Relaxed structures from a DFT study of Ru on Si's site in HfSiO4 (I41/amd)

They can include metastable forms and reference structures, such as a clean host or a free molecule. Learned potentials proposed many of the starting structures, and made any amorphous part.

A periodic cell (Hf16O64RuSi15, charge -2, atomic moments summing to 1.8 μB), relaxed in r2SCAN:
96
Lattice="6.5812 -6.5812 5.9708 6.5812 6.5812 5.9708 -6.5812 -6.5812 5.9708" pbc="T T T"
O -1.215 -1.6 2.61
O 1.22 -1.628 2.677
Si -0.025 -1.627 3.715
Hf 3.232 1.617 3.79
O 3.343 -0.46 4.124
O 3.29 -2.886 4.168
O -0.03 -2.873 4.775
O -0.137 -0.472 4.854
Hf -0.021 -4.94 5.216
Si 3.269 -1.648 5.215
O 4.446 -5.054 5.579
O -4.49 -4.826 5.578
O -2.089 -4.931 5.656
O 2.046 -4.95 5.656
O 4.508 1.637 5.657
O 2.077 1.689 5.779
O 2.032 -1.626 6.263
O 4.457 -1.578 6.307
Hf 6.534 -1.686 6.641
Hf 6.582 4.969 6.643
Si -3.335 -4.937 6.716
Si 3.291 -4.944 6.717
Hf -0.043 -1.657 6.687
O 6.88 -6.244 6.782
O 6.237 -3.634 6.782
Si 3.323 1.657 6.769
O -0.019 -6.149 7.104
O -0.024 -3.731 7.105
O 6.549 0.424 7.132
O 6.572 2.86 7.133
O -3.333 -6.181 7.754
O 3.318 -6.134 7.822
O -3.362 -3.747 7.822
O 3.288 -3.699 7.755
O 3.314 0.434 7.837
O 3.351 2.884 7.829
Hf -3.312 -8.231 8.202
Hf 3.299 -8.201 8.2
Si -0.021 -4.94 8.199
Ru 6.564 -4.936 8.2
Hf 3.269 -1.649 8.2
Si 6.56 1.642 8.203
O -1.229 -8.185 8.564
O 1.22 -8.146 8.574
O -1.264 -1.733 8.573
O 1.186 -1.694 8.566
O 5.319 -1.671 8.647
O 7.753 -1.696 8.579
O -1.24 -4.951 9.269
O 1.196 -4.93 9.27
O 5.351 1.644 9.298
O 7.769 1.638 9.298
Si -0.007 -8.176 9.633
O 7.865 -5.266 9.62
O 5.255 -4.621 9.619
Si -0.037 -1.703 9.633
Si 6.563 -1.672 9.686
Hf 9.843 1.62 9.717
Hf 3.277 1.663 9.714
Hf 3.306 -4.916 9.758
O 3.297 -9.416 10.089
O 3.281 -7.001 10.126
O 9.838 -2.879 10.125
O 3.196 -2.838 10.095
O 9.822 -0.463 10.089
O 3.247 -0.413 10.139
O 0.027 -9.423 10.622
O -0.071 -0.457 10.624
O -0.028 -6.991 10.746
O -0.016 -2.889 10.745
O 6.567 -0.426 10.746
O 6.675 -2.828 10.822
Hf -0.023 -11.521 11.152
Si 3.262 -8.224 11.187
Hf -0.023 -4.939 11.186
Hf 6.56 -4.941 11.22
Si 3.268 -1.65 11.187
Si 9.856 -1.656 11.186
O 2.029 -4.935 11.627
O 4.461 -4.986 11.749
O 2.039 -8.242 12.248
O 4.505 -1.672 12.234
O 11.08 -1.639 12.247
O 4.455 -8.26 12.284
O 2.08 -1.722 12.278
O 8.664 -1.621 12.283
Si 3.214 -4.955 12.74
Hf 6.582 -1.641 12.657
O 6.556 -6.177 13.123
O 6.562 -3.703 13.123
O 3.186 -6.182 13.799
O 3.222 -3.733 13.808
Hf 3.239 -8.261 14.173
Si 6.56 -4.94 14.172
O 5.322 -4.941 15.22
O 7.797 -4.939 15.221

A periodic cell (Hf16O64RuSi15, charge -2, atomic moments summing to 1.9 μB), relaxed in r2SCAN with forces of up to 0.15 eV/Å left:
96
Lattice="6.5812 -6.5812 5.9708 6.5812 6.5812 5.9708 -6.5812 -6.5812 5.9708" pbc="T T T"
O -1.206 -1.603 2.652
O 1.234 -1.624 2.677
Si 0.003 -1.635 3.733
Hf 3.335 1.604 3.833
O 3.312 -0.471 4.128
O 3.32 -2.893 4.188
O -0.014 -2.875 4.793
O -0.024 -0.471 4.858
Hf -0.01 -4.941 5.22
Si 3.276 -1.65 5.23
O 4.4 -5.156 5.535
O -4.498 -4.902 5.627
O -2.079 -4.945 5.651
O 2.035 -4.933 5.667
O 4.549 1.618 5.687
O 2.106 1.624 5.775
O 2.051 -1.659 6.294
O 4.46 -1.485 6.307
Hf 6.534 -1.67 6.636
Si -3.303 -4.962 6.731
Si 3.294 -4.96 6.71
O 5.912 -3.572 6.687
Hf -0.01 -1.647 6.714
Hf 6.589 5.094 6.722
Si 3.343 1.641 6.782
O 6.63 -6.093 7.002
O -0.004 -6.149 7.112
O -0.011 -3.722 7.128
O 6.585 2.893 7.143
O 6.605 0.433 7.154
O 3.324 -3.706 7.744
O -3.266 -6.186 7.789
O 3.312 -6.15 7.814
O -3.297 -3.746 7.814
O 3.354 2.88 7.831
O 3.321 0.434 7.865
Ru 7.047 -4.279 8.063
Hf -3.283 -8.232 8.215
Hf 3.314 -8.208 8.211
Si 0.035 -4.94 8.213
Hf 3.285 -1.647 8.211
Si 6.573 1.67 8.204
O -1.2 -8.209 8.607
O 1.245 -8.134 8.57
O 7.744 -1.936 8.61
O -1.234 -1.676 8.616
O 1.209 -1.666 8.608
O 5.328 -1.606 8.636
O -1.179 -4.948 9.292
O 1.256 -4.927 9.274
O 5.364 1.65 9.302
O 7.785 1.659 9.3
O 5.381 -4.88 9.446
O 7.964 -5.071 9.566
Si 0.043 -8.179 9.656
Hf 3.436 -4.932 9.716
Si -0.007 -1.678 9.686
Si 6.541 -1.694 9.701
Hf 3.275 1.649 9.728
Hf 9.848 1.611 9.708
O 3.291 -9.431 10.119
O 3.299 -7.011 10.137
O 3.287 -2.854 10.112
O 9.926 -2.891 10.142
O 9.769 -0.491 10.068
O 3.269 -0.426 10.145
O 0.152 -9.422 10.652
O -0.02 -0.445 10.722
O 6.622 -0.437 10.734
O 0.008 -6.989 10.763
O 0.005 -2.875 10.767
O 6.558 -2.848 10.838
Hf -0.068 -11.531 11.211
Si 3.281 -8.227 11.206
Hf 6.591 -4.964 11.156
Hf 0.046 -4.909 11.203
Si 3.285 -1.652 11.202
Si 9.875 -1.663 11.195
O 2.078 -4.93 11.63
O 4.513 -4.959 11.7
O 4.492 -8.25 12.291
O 2.074 -8.234 12.296
O 2.081 -1.658 12.287
O 4.51 -1.655 12.271
O 8.667 -1.665 12.272
O 11.091 -1.608 12.266
Si 3.272 -4.948 12.719
Hf 6.592 -1.656 12.678
O 6.567 -6.177 13.127
O 6.599 -3.702 13.136
O 3.239 -6.179 13.786
O 3.27 -3.729 13.796
Hf 3.289 -8.263 14.187
Si 6.586 -4.941 14.18
O 7.812 -4.961 15.24
O 5.344 -4.94 15.234

A periodic cell (Hf16O64RuSi15, charge +2, atomic moments summing to 1.8 μB), relaxed in r2SCAN with forces of up to 0.39 eV/Å left:
96
Lattice="6.5812 -6.5812 5.9708 6.5812 6.5812 5.9708 -6.5812 -6.5812 5.9708" pbc="T T T"
O 0.391 0.299 1.12
O -1.204 -1.577 2.624
O 1.217 -1.712 2.652
Si 0 -1.645 3.727
Hf 3.279 1.645 3.719
O 3.343 -2.892 4.138
O 3.266 -0.439 4.134
O -0.011 -2.868 4.801
O -0.012 -0.416 4.8
Hf 0.009 -4.936 5.235
Si 3.287 -1.664 5.213
O -4.469 -4.935 5.571
O -2.045 -4.936 5.65
O 2.32 -4.936 5.572
O 2.033 1.647 5.639
O 4.464 1.646 5.606
O 4.939 -4.937 6.285
O 2.067 -1.654 6.291
O 4.506 -1.672 6.299
Si -3.282 -4.935 6.701
Hf -0.009 -1.651 6.705
Hf 6.577 -1.52 6.687
Si 3.26 1.646 6.705
Hf 6.577 4.812 6.688
Si 3.372 -4.936 6.805
O 0.027 -6.144 7.104
O 0.028 -3.728 7.104
O 6.969 -3.586 7.095
O 6.527 0.454 7.12
O 6.527 2.838 7.121
O -3.345 -6.144 7.788
O -3.345 -3.727 7.789
O 3.293 0.43 7.782
O 3.294 2.861 7.782
O 3.197 -6.155 7.857
O 3.201 -3.718 7.859
Ru 6.396 -4.936 8.048
Hf -3.297 -8.219 8.196
Hf 3.27 -8.227 8.213
Si -0.046 -4.936 8.183
Hf 3.27 -1.644 8.211
Si 6.541 1.646 8.216
O -1.229 -8.205 8.607
O 1.201 -8.239 8.612
O -1.229 -1.667 8.607
O 5.378 -1.711 8.594
O 1.201 -1.633 8.613
O 7.799 -1.577 8.624
O -1.274 -4.936 9.246
O 1.119 -4.935 9.312
O 5.354 1.645 9.306
O 7.765 1.645 9.281
O 5.222 -4.945 9.368
O 7.704 -4.936 9.353
Hf 9.79 1.646 9.581
Si -0.017 -8.226 9.685
Hf 3.105 -4.936 9.741
Si -0.017 -1.646 9.685
Si 6.581 -1.646 9.698
Hf 3.312 1.646 9.673
O 3.295 -9.443 10.1
O 3.266 -7.006 10.125
O 3.267 -2.865 10.124
O 9.848 -2.85 10.104
O 3.295 -0.428 10.1
O 9.924 -0.398 10.109
O -0.016 -9.445 10.767
O -0.03 -7.002 10.764
O -0.031 -2.87 10.765
O 6.566 -2.876 10.768
O -0.016 -0.427 10.767
O 6.571 -0.424 10.774
Hf 0.115 -11.517 11.047
Si 3.284 -8.231 11.188
Hf -0.072 -4.936 11.168
Si 3.284 -1.641 11.188
Si 9.868 -1.626 11.183
Hf 6.54 -4.937 11.271
O 1.996 -4.935 11.617
O 4.45 -4.934 11.593
O 2.058 -8.204 12.257
O 4.497 -8.246 12.271
O 2.058 -1.668 12.258
O 4.496 -1.626 12.272
O 8.648 -1.638 12.261
O 11.086 -1.617 12.271
Si 3.239 -4.935 12.662
Hf 6.571 -1.639 12.677
O 6.506 -6.153 13.109
O 6.506 -3.719 13.109
O 3.253 -6.15 13.741
O 3.252 -3.721 13.742
Hf 3.284 -8.233 14.164
Si 6.517 -4.936 14.178
O 7.783 -4.936 15.2
O 5.334 -4.936 15.324

A periodic cell (Hf16O64RuSi15, charge +1, atomic moments summing to 0.9 μB), relaxed in r2SCAN with forces of up to 0.40 eV/Å left:
96
Lattice="6.5812 -6.5812 5.9708 6.5812 6.5812 5.9708 -6.5812 -6.5812 5.9708" pbc="T T T"
O 0.294 0.253 1.08
O -1.204 -1.605 2.634
O 1.228 -1.73 2.662
Si 0.005 -1.656 3.727
Hf 3.229 1.644 3.716
O 3.268 -0.443 4.133
O 3.351 -2.896 4.151
O -0.01 -2.88 4.803
O -0.005 -0.445 4.816
Hf 0.008 -4.937 5.242
Si 3.293 -1.662 5.215
O -4.482 -4.935 5.579
O 2.272 -4.937 5.586
O 2.039 1.646 5.645
O 4.466 1.646 5.611
O -2.057 -4.935 5.651
O 4.876 -4.913 6.16
O 2.074 -1.661 6.291
O 4.508 -1.654 6.3
Si -3.295 -4.936 6.704
Hf -0.005 -1.651 6.697
Hf 6.581 -1.522 6.682
Si 3.265 1.646 6.708
Hf 6.584 4.829 6.683
Si 3.367 -4.931 6.788
O 0.019 -6.147 7.112
O 0.021 -3.732 7.108
O 6.914 -3.512 7.115
O 6.531 0.46 7.118
O 6.533 2.842 7.123
O 3.234 -6.153 7.845
O -3.345 -6.149 7.784
O -3.35 -3.723 7.786
O 3.291 0.429 7.786
O 3.292 2.862 7.787
O 3.222 -3.718 7.853
Ru 6.367 -4.919 8.007
Hf -3.3 -8.218 8.2
Hf 3.282 -8.224 8.21
Si -0.045 -4.938 8.194
Hf 3.282 -1.646 8.21
Si 6.544 1.65 8.216
O -1.228 -8.211 8.606
O 1.208 -8.231 8.607
O -1.229 -1.68 8.598
O 1.209 -1.654 8.601
O 5.378 -1.677 8.605
O 7.812 -1.537 8.639
O -1.279 -4.935 9.25
O 1.136 -4.938 9.306
O 5.352 1.645 9.303
O 7.769 1.645 9.283
O 7.698 -4.948 9.374
O 5.247 -4.95 9.455
Hf 9.801 1.646 9.606
Si -0.011 -8.23 9.678
Hf 3.161 -4.935 9.747
Si -0.012 -1.661 9.668
Si 6.587 -1.63 9.699
Hf 3.303 1.647 9.678
O 3.289 -9.444 10.104
O 3.27 -7.01 10.12
O 3.277 -2.861 10.121
O 9.843 -2.846 10.101
O 3.289 -0.426 10.104
O 9.939 -0.393 10.124
O -0.005 -0.436 10.728
O -0.002 -9.447 10.753
O -0.026 -7.003 10.756
O -0.023 -2.875 10.758
O 6.578 -2.85 10.779
O 6.568 -0.413 10.781
Hf 0.091 -11.536 11.066
Si 3.286 -8.229 11.188
Hf -0.069 -4.936 11.165
Hf 6.539 -4.939 11.221
Si 3.289 -1.642 11.189
Si 9.874 -1.628 11.185
O 2.001 -4.936 11.62
O 4.45 -4.935 11.629
O 2.065 -8.187 12.259
O 4.498 -8.247 12.27
O 2.068 -1.682 12.258
O 4.498 -1.625 12.274
O 8.655 -1.629 12.263
O 11.09 -1.64 12.269
Si 3.231 -4.935 12.678
Hf 6.576 -1.644 12.674
O 6.518 -6.162 13.109
O 6.519 -3.715 13.107
O 3.248 -6.149 13.76
O 3.245 -3.722 13.759
Hf 3.28 -8.233 14.167
Si 6.528 -4.938 14.168
O 7.785 -4.939 15.202
O 5.337 -4.938 15.305

A periodic cell (Hf42O168RuSi41, charge -2, atomic moments summing to 1.9 μB), relaxed in r2SCAN:
252
Lattice="-13.1625 0 5.9708 -6.5812 -13.1625 0 3.2906 3.2906 14.927" pbc="T T T"
O -4.502 -8.23 0.318
Si -3.288 -4.934 0.746
O -6.447 -12.788 0.891
O -9.846 -12.728 1.846
O -3.291 -6.152 1.823
O -3.287 -3.717 1.824
Ru -6.36 -11.287 2.239
Si -6.581 -4.926 2.234
Hf -3.268 -1.627 2.239
O -5.371 -8.235 2.623
O -1.209 -1.62 2.633
O -7.811 -8.22 2.656
O -5.354 -1.638 2.654
O -11.956 -11.507 3.331
O -7.794 -4.928 3.317
O -5.362 -4.931 3.312
O -7.857 -11.381 3.589
Si -6.58 -8.24 3.713
Hf -9.87 -4.939 3.729
Hf -3.288 -4.935 3.721
Si -6.569 -1.642 3.734
Hf -9.804 -11.509 3.791
O -3.299 -7.007 4.148
O -9.857 -2.863 4.133
O -3.279 -2.869 4.149
O -9.914 -9.423 4.154
O -9.871 -6.996 4.158
O -3.29 -0.441 4.16
O -13.167 -9.436 4.818
O -6.514 -9.421 4.833
O -13.158 -7.009 4.815
O -6.578 -7.006 4.79
O -6.571 -2.864 4.805
O -6.58 -0.43 4.817
O -0.09 -0.491 4.88
Hf -13.163 -11.515 5.221
Hf -6.588 -11.542 5.237
Si -9.881 -8.217 5.231
Hf -13.158 -4.93 5.241
Hf -6.581 -4.942 5.215
Si -9.861 -1.653 5.221
Si -3.292 -1.655 5.232
O -17.649 -11.449 5.617
O -11.081 -4.935 5.637
O -8.651 -4.93 5.638
O -4.506 -4.937 5.63
O -2.071 -4.938 5.633
O -15.235 -11.514 5.657
O -11.121 -11.512 5.678
O -8.682 -11.551 5.768
O -15.237 -8.233 6.302
O -11.092 -8.216 6.319
O -8.659 -8.233 6.306
O -4.492 -8.214 6.329
O -11.068 -1.687 6.297
O -4.514 -1.652 6.306
O -2.094 -1.67 6.333
O -8.641 -1.649 6.294
Si -16.466 -11.516 6.735
Hf -13.167 -8.229 6.722
Hf -6.574 -8.239 6.704
Si -9.868 -4.931 6.718
Si -3.289 -4.936 6.707
Hf -13.151 -1.571 6.664
Hf -6.584 -1.645 6.718
Si -9.922 -11.522 6.77
O -13.167 -10.298 7.144
O -13.164 -6.162 7.136
O -6.586 -6.157 7.116
O -13.154 -3.729 7.123
O -6.582 -3.723 7.121
O -6.581 0.426 7.14
O -6.601 -10.283 7.159
O 0.002 0.412 7.164
O -16.467 -10.307 7.826
O -9.916 -10.297 7.841
O -9.87 -6.152 7.794
O -3.283 -6.149 7.788
O -9.863 -3.721 7.803
O -3.298 -3.722 7.789
O -9.868 0.415 7.792
O -3.35 0.424 7.848
Si -13.164 -11.519 8.219
Si -6.583 -11.514 8.211
Hf -16.467 -8.24 8.209
Hf -9.874 -8.225 8.216
Hf -3.285 -8.221 8.223
Si -13.16 -4.932 8.203
Si -6.586 -4.942 8.196
Hf -9.88 -1.632 8.214
Hf -3.295 -1.642 8.217
O -14.385 -8.229 8.627
O -11.949 -8.225 8.633
O -7.803 -8.218 8.625
O -5.361 -8.221 8.629
O -7.792 -1.659 8.612
O -1.218 -1.652 8.629
O -11.928 -1.624 8.648
O -5.366 -1.647 8.626
O -14.361 -11.526 9.309
O -11.945 -11.513 9.302
O -14.378 -4.944 9.284
O -11.945 -4.949 9.287
O -7.798 -4.941 9.282
O -5.367 -4.942 9.268
O -1.219 1.641 9.296
O 1.223 1.655 9.28
O -18.398 -11.887 9.651
Si -13.169 -8.228 9.705
Si -6.584 -8.223 9.7
Hf -9.873 -4.937 9.696
Hf -3.287 -4.921 9.672
Si -13.167 -1.633 9.697
Si -6.586 -1.646 9.699
Si 0.005 -1.646 9.697
Hf -3.296 1.649 9.722
Hf -16.463 -11.54 9.793
O -16.46 -9.437 10.132
O -9.867 -9.438 10.134
O -9.873 -7.009 10.118
O -3.28 -6.997 10.11
O -9.871 -2.885 10.131
O -3.294 -2.844 10.1
O -9.766 -0.464 10.138
O -3.286 -0.42 10.132
O -13.161 -9.441 10.789
O -6.588 -9.444 10.772
O -13.168 -7.011 10.783
O -6.587 -7.004 10.776
O -13.162 -2.882 10.755
O -6.588 -2.864 10.773
O -6.578 -0.436 10.787
O 0 -0.431 10.777
Si -16.453 -8.221 11.204
Si -9.871 -8.219 11.205
Si -3.287 -8.215 11.195
Hf -13.159 -4.934 11.184
Hf -6.581 -4.936 11.183
Si -9.852 -1.668 11.208
Si -3.287 -1.641 11.197
Hf -6.574 1.644 11.189
Hf -0.001 1.643 11.184
O -2.061 -4.849 11.538
O -11.088 -4.945 11.606
O -8.656 -4.946 11.606
O -4.506 -4.876 11.556
O -2.075 1.645 11.613
O -4.504 1.65 11.619
O -15.199 -11.52 11.652
O -17.642 -11.455 11.766
O -4.524 -8.208 12.241
O -15.229 -8.222 12.277
O -11.09 -8.22 12.278
O -8.657 -8.217 12.285
O -8.647 -1.672 12.301
O -11.08 -1.639 12.275
O -4.506 -1.64 12.272
O -2.068 -1.642 12.271
Si -3.274 -4.877 12.617
Hf -13.159 -8.226 12.691
Hf -6.579 -8.234 12.692
Si -9.873 -4.941 12.686
Hf -13.17 -1.645 12.682
Hf -6.577 -1.645 12.688
Hf 0.005 -1.647 12.685
Si -3.285 1.651 12.695
Si -9.817 1.659 12.752
O -13.144 -10.298 13.108
O -6.601 -10.321 13.07
O -13.15 -6.156 13.095
O -6.572 -6.145 13.099
O -13.151 -3.723 13.086
O -6.606 -3.714 13.073
O -6.565 0.427 13.107
O -0.002 0.419 13.098
O -3.225 -6.118 13.608
O -3.291 -3.68 13.722
O -16.367 -10.289 13.827
O -9.868 -10.293 13.771
O -9.878 -6.154 13.768
O -9.877 -3.725 13.764
O -9.811 0.426 13.811
O -3.284 0.435 13.77
Hf -9.867 -8.222 14.193
Hf -3.315 -8.226 14.168
Si -13.152 -4.936 14.167
Si -6.601 -4.917 14.167
Hf -9.866 -1.652 14.19
Hf -3.288 -1.634 14.189
Si -6.561 1.646 14.183
Si -0.003 1.643 14.171
O -5.426 -8.319 14.525
O -14.371 -8.219 14.596
O -11.943 -8.226 14.597
O -7.817 -8.226 14.621
O -11.938 -1.651 14.595
O -7.791 -1.655 14.601
O -5.364 -1.643 14.59
O -1.214 -1.637 14.592
O -14.373 -4.933 15.232
O -7.818 -4.938 15.245
O -5.397 -4.827 15.237
O 1.208 1.643 15.245
O -11.942 -4.934 15.254
O -7.769 1.644 15.267
O -5.345 1.648 15.262
O -1.217 1.657 15.254
Hf -3.313 -4.939 15.58
Si -13.157 -8.225 15.678
Si -6.568 -8.233 15.68
O -3.663 -6.874 15.721
Hf -9.868 -4.941 15.678
Si -6.574 -1.65 15.677
Hf -9.856 1.638 15.681
Hf -3.278 1.658 15.684
O -16.455 -9.439 16.098
O -9.877 -9.437 16.095
O -9.885 -7.007 16.093
O -9.869 -2.872 16.087
O -3.297 -2.831 16.069
O -9.867 -0.449 16.089
O -3.287 -0.407 16.093
O -13.16 -7.002 16.745
O -6.56 -6.993 16.729
O -13.15 -2.86 16.748
O -6.567 -0.428 16.748
O -13.155 -9.445 16.751
O -6.588 -2.856 16.765
Si -9.871 -8.221 17.181
Hf -13.153 -4.931 17.152
Hf -6.568 -4.946 17.163
Si -9.868 -1.66 17.171
Hf -6.569 1.646 17.164
O -11.093 1.582 17.535
O -8.648 1.597 17.546
O -11.082 -4.928 17.58
O -8.654 -4.931 17.577
O -4.496 1.652 17.583
O -15.219 -8.23 18.218
O -11.099 -8.224 18.25
O -11.088 -1.659 18.244
O -8.65 -1.655 18.246
Si -9.877 1.597 18.613
Hf -13.171 -8.216 18.674
Si -9.865 -4.933 18.661
O -13.15 -6.134 19.047
O -13.161 -3.713 19.069
O -6.587 2.86 19.072
O -9.904 2.84 19.61
O -9.868 0.397 19.705
Si -13.159 -4.934 20.143
O -11.946 -1.65 20.562

A periodic cell (Hf42O168RuSi41), relaxed in r2SCAN with forces of up to 0.11 eV/Å left:
252
Lattice="-13.1625 0 5.9708 -6.5812 -13.1625 0 3.2906 3.2906 14.927" pbc="T T T"
O -4.503 -8.204 0.321
Si -3.289 -4.936 0.745
O -6.584 -12.807 0.929
O -6.582 -10.226 0.926
O -9.846 -12.731 1.835
O -3.292 -6.152 1.825
O -3.286 -3.719 1.826
Ru -6.585 -11.515 2.237
Si -6.579 -4.915 2.24
Hf -3.284 -1.641 2.239
O -7.794 -8.253 2.642
O -5.368 -8.252 2.642
O -1.212 -1.619 2.643
O -5.36 -1.637 2.654
O -11.972 -11.516 3.324
O -7.795 -4.928 3.318
O -5.363 -4.925 3.317
O -7.873 -11.52 3.55
Si -6.581 -8.237 3.729
Hf -9.869 -4.938 3.73
Hf -3.29 -4.935 3.728
Si -6.576 -1.642 3.734
Hf -9.926 -11.517 3.778
O -9.864 -7.01 4.145
O -3.299 -7.008 4.142
O -9.863 -2.866 4.139
O -3.282 -2.861 4.144
O -9.893 -9.44 4.158
O -3.311 -0.432 4.157
O -13.167 -9.453 4.814
O -6.582 -9.432 4.837
O -13.161 -7.025 4.811
O -6.582 -7.007 4.797
O -6.578 -2.86 4.811
O -6.583 -0.428 4.816
O 0 -0.441 4.841
Hf -13.187 -11.521 5.233
Si -9.876 -8.221 5.232
Hf -13.162 -4.963 5.222
Hf -6.582 -4.935 5.22
Si -3.294 -1.65 5.23
Si -9.865 -1.65 5.218
Hf -6.583 -11.517 5.311
O -17.666 -11.518 5.609
O -11.089 -4.941 5.636
O -8.657 -4.934 5.636
O -4.507 -4.931 5.632
O -2.074 -4.933 5.631
O -15.245 -11.518 5.653
O -11.114 -11.516 5.662
O -8.681 -11.515 5.711
O -15.237 -8.237 6.304
O -11.092 -8.223 6.312
O -8.66 -8.225 6.312
O -4.504 -8.226 6.307
O -11.083 -1.667 6.292
O -8.654 -1.638 6.304
O -4.51 -1.649 6.309
O -2.078 -1.644 6.311
Si -16.475 -11.517 6.721
Hf -13.163 -8.238 6.721
Hf -6.583 -8.219 6.718
Si -9.873 -4.935 6.716
Si -3.291 -4.932 6.71
Hf -13.16 -1.7 6.674
Hf -6.582 -1.647 6.72
Si -9.905 -11.514 6.754
O -13.165 -10.305 7.137
O -13.165 -6.172 7.13
O -6.585 -6.15 7.12
O -13.162 -3.747 7.129
O -6.587 -3.72 7.124
O -6.584 0.427 7.137
O -6.583 -10.297 7.16
O -0.001 0.426 7.16
O -16.487 -10.304 7.806
O -9.904 -10.295 7.827
O -9.874 -6.149 7.798
O -3.29 -6.148 7.787
O -9.876 -3.718 7.796
O -3.292 -3.717 7.791
O -9.904 0.432 7.806
O -3.323 0.43 7.825
Si -13.15 -11.521 8.215
Hf -16.458 -8.229 8.209
Hf -9.875 -8.222 8.22
Hf -3.289 -8.224 8.203
Si -13.163 -4.959 8.211
Si -6.586 -4.936 8.203
Hf -9.875 -1.642 8.21
Hf -3.292 -1.641 8.215
Si 0.001 1.646 8.234
O -14.382 -8.234 8.624
O -11.95 -8.228 8.628
O -7.8 -8.222 8.625
O -5.365 -8.223 8.623
O -11.949 -1.618 8.614
O -7.8 -1.643 8.621
O -5.369 -1.646 8.624
O -1.216 -1.647 8.622
O -14.361 -11.518 9.295
O -11.94 -11.517 9.3
O -14.379 -4.948 9.287
O -11.947 -4.948 9.289
O -7.8 -4.934 9.284
O -5.368 -4.935 9.276
O -1.217 1.645 9.305
O 1.224 1.645 9.297
O -18.458 -11.522 9.52
Hf -16.405 -11.518 9.749
Hf -9.87 -11.512 9.719
Si -13.167 -8.231 9.705
Si -6.582 -8.225 9.702
Hf -9.873 -4.935 9.701
Hf -3.291 -4.925 9.682
Si -13.161 -1.635 9.701
Si -6.585 -1.642 9.702
Si 0.002 -1.646 9.699
O -16.435 -9.439 10.126
O -9.87 -9.437 10.129
O -9.873 -7.006 10.12
O -3.291 -7.003 10.097
O -9.88 -2.863 10.114
O -3.291 -2.85 10.107
O -9.851 -0.434 10.127
O -3.289 -0.422 10.123
O -13.161 -9.445 10.787
O -6.583 -9.443 10.78
O -13.166 -7.012 10.782
O -6.584 -7.007 10.779
O -13.162 -2.866 10.767
O -6.586 -2.859 10.78
O -6.58 -0.427 10.784
O 0.001 -0.431 10.78
Si -16.451 -8.22 11.198
Si -9.872 -8.219 11.202
Si -3.294 -8.222 11.168
Hf -13.162 -4.937 11.191
Hf -6.583 -4.933 11.186
Si -9.868 -1.652 11.201
Si -3.289 -1.64 11.195
Hf -6.561 1.645 11.201
Hf 0.006 1.644 11.199
O -15.212 -11.52 11.629
O -11.088 -4.936 11.606
O -8.657 -4.934 11.604
O -4.509 -4.898 11.576
O -2.071 -4.899 11.576
O 2.079 1.608 11.587
O -4.497 1.651 11.616
O -2.069 1.651 11.615
O -17.646 -11.52 11.681
O -4.513 -8.222 12.243
O -15.235 -8.22 12.278
O -11.088 -8.221 12.28
O -8.657 -8.22 12.284
O -8.652 -1.652 12.281
O -11.083 -1.648 12.281
O -4.505 -1.637 12.274
O -2.072 -1.638 12.274
Si -3.29 -4.901 12.649
Hf -13.161 -8.225 12.69
Hf -6.589 -8.224 12.686
Si -9.871 -4.937 12.685
Hf -13.161 -1.652 12.689
Hf -6.58 -1.646 12.688
Hf 0.002 -1.647 12.684
Si -9.838 1.642 12.72
Si -3.281 1.656 12.694
O -13.147 -10.3 13.104
O -6.578 -10.304 13.097
O -13.158 -6.152 13.095
O -6.582 -6.148 13.093
O -13.159 -3.722 13.091
O -6.584 -3.718 13.094
O -6.565 0.428 13.102
O -0.001 0.426 13.097
O -3.291 -6.126 13.691
O -3.289 -3.693 13.744
O -16.416 -10.301 13.789
O -9.867 -10.292 13.773
O -9.871 -6.152 13.767
O -9.869 -3.724 13.768
O -9.834 0.422 13.792
O -3.284 0.44 13.771
Hf -3.296 -8.226 14.093
Hf -9.872 -8.221 14.186
Si -13.158 -4.935 14.173
Si -6.586 -4.933 14.174
Hf -9.867 -1.654 14.186
Hf -3.287 -1.622 14.178
Si -6.567 1.645 14.181
Si -0.001 1.642 14.177
O -14.377 -8.224 14.591
O -11.946 -8.224 14.595
O -7.801 -8.225 14.608
O -5.378 -8.226 14.566
O -7.79 -1.654 14.595
O -11.942 -1.65 14.594
O -5.358 -1.645 14.593
O -1.214 -1.64 14.592
O -14.376 -4.933 15.247
O -5.368 -4.915 15.247
O -11.944 -4.935 15.255
O -7.797 -4.945 15.26
O -7.781 1.642 15.26
O -5.353 1.646 15.262
O 1.216 1.622 15.25
O -1.213 1.655 15.261
Hf -3.291 -4.881 15.626
Si -13.163 -8.226 15.673
Si -6.572 -8.227 15.676
Hf -9.871 -4.94 15.671
Si -6.574 -1.651 15.673
Hf -9.857 1.634 15.674
Hf -3.284 1.657 15.679
O -16.452 -9.446 16.078
O -9.881 -9.438 16.091
O -9.882 -7.009 16.09
O -9.867 -2.873 16.085
O -3.288 -2.835 16.084
O -9.868 -0.446 16.088
O -3.286 -0.41 16.088
O -13.162 -9.445 16.75
O -13.164 -7.008 16.75
O -13.159 -2.861 16.75
O -6.555 -7.014 16.763
O -6.574 -2.867 16.754
O -6.574 -0.435 16.752
Si -9.893 -8.223 17.169
Hf -13.16 -4.934 17.156
Hf -6.576 -4.942 17.166
Si -9.869 -1.66 17.167
Hf -6.571 1.642 17.16
O -11.086 -4.941 17.577
O -8.653 -4.946 17.579
O -8.646 1.607 17.556
O -4.5 1.649 17.581
O -15.238 -8.223 18.214
O -11.085 -1.662 18.245
O -8.652 -1.664 18.245
O -11.105 -8.226 18.252
Si -9.865 1.609 18.628
Hf -13.168 -8.227 18.656
Si -9.87 -4.949 18.656
O -13.164 -6.149 19.065
O -13.156 -3.718 19.064
O -6.581 2.857 19.065
O -9.866 0.4 19.72
O -9.868 2.836 19.667
Si -13.157 -4.933 20.144
O -11.944 -1.651 20.563
